DFT results

demicheleite-(Br) (BiSBr) (space group Pnma)
functional: r²SCAN+D3
theoretical direct gap Eg^dir: 2.38 eV
observed: BiSBr (Pnma): smallest direct gap 2.03 eV (film, photothermal deflection spectroscopy)

rock-salt HfC
functional: B3LYP
C33: 489 GPa
C44: 192 GPa
C66: 192 GPa
observed: C44 180 GPa (B1 NaCl, 298 K)

Ba3V4O13 (space group C2/c)
functional: hybrid DFT (HSE06)
theoretical VBM–CBM gap: 4.68 eV

rock-salt LaTe (space group Fm-3m)
functional: HSE06+D3
isotropic modulus of rigidity: 25.6 GPa
isotropic Young's modulus: 68.3 GPa
orientation-averaged Poisson's ratio: 0.335
C11: 187 GPa
C12: 10.1 GPa
C13: 10.1 GPa

SmNbO4 (space group C2/c), on the r2SCAN+rVV10 structure
functional: DFT (r2SCAN)
remark: of the electrons alone, at long wavelengths
optical refractive index: 2.12
refractive index anisotropy (Δn): 0.111

NaCl-type ThS
functional: HSEsol
a-axis lattice constant: 5.651 angstrom
observed: a = 5.68 Å (rock-salt)

AuCu3-type LaPd3
functional: revTPSS
average volume per atom: 18.0 Å³/atom
observed: volume 18.85 Å³/atom (diffraction)

Ba5Nb4O15 (space group P-3m1)
functional: HSE06+D3
total (electronic + ionic) dielectric constant: 50.9
observed: static permittivity 40 (ceramic, microwave frequency)